Calculated properties

formula	symmetry	system	theory	remark	result	lab value
hexagonal potassium borohydride	No. 186	-	GGA-PBE	-	heat of formation -0.39 eV/atom	KBH4 (Fm-3m): formation enthalpy = -227.4 kJ/mol, or -0.3928 eV/atom (298 K)
ZrMn6Ge6	P6/mmm	-	r²SCAN	-	volume per atom 14.1 Å³ per atom	volume = 14.27 Å³/atom (diffraction)
NbCoPt2	I4/mmm	double counting: fixed, kelvin: 600	PBEsol+DMFT at 600 K with a fixed double counting	-	magnetic-ion contribution to the states at the poorer edge of the DMFT gap (0 if there is no gap or a wide band sets it) 0.0 %	-
hcp yttrium trihydride	No. 185	-	r²SCAN	-	computed minimum direct band gap 0.14 eV	YH3 (P63cm): optical gap = 2.66 eV (at room temperature, by optical transmission, on an epitaxial film)
tetragonal MnVO4	No. 119	-	r2SCAN+U	-	maximum on-site magnetic moment 3.10 Bohr magnetons; magnetization 0.73 T; absolute DOS spin polarization at EF 100 %; E(lowest non-FM order) − E(FM) 28.6 meV per magnetic atom	-
Rb5Co2O7	Fmm2	-	r2SCAN+U	-	magnetic moment per atom 0.07 μB/atom	-
hexagonal Cs2PaF7	No. 186	-	r²SCAN	-	volume per atom 20.9 Å³ per atom	Cs2PaF7 (C2/c): volume = 18.07 Å³/atom (100 K, diffraction)
rhombohedral AcGaO3	No. 167	-	HSE	-	computed minimum direct band gap 5.03 eV; volumetric mass density 9.35 g/cm3	-
orthorhombic MgMn2Ni3Ge3	No. 62	-	r²SCAN	the magnetic order is undecided	maximum on-site magnetic moment 3.92 Bohr magnetons; magnetization 0.02 T; absolute DOS spin polarization at EF 9 %; E(lowest non-FM order) − E(FM) -15 meV per magnetic atom	-
orthorhombic germanium dioxide	No. 62	-	r2SCAN+rVV10	-	bulk modulus K 161 GPa	GeO2 (rutile type, P42/mnm): bulk modulus = 265 GPa (K' fixed at 4, high-pressure X-ray diffraction)
orthorhombic sodium cobalt oxide	No. 33	-	r2SCAN+rVV10	-	maximum on-site magnetic moment 2.58 Bohr magnetons; magnetization 0.00 T; E(lowest non-FM order) − E(FM) -215 meV per magnetic atom	-
tetragonal PtTl2	No. 140	-	r²SCAN	-	G-modulus 16 GPa; E-modulus 44 GPa	-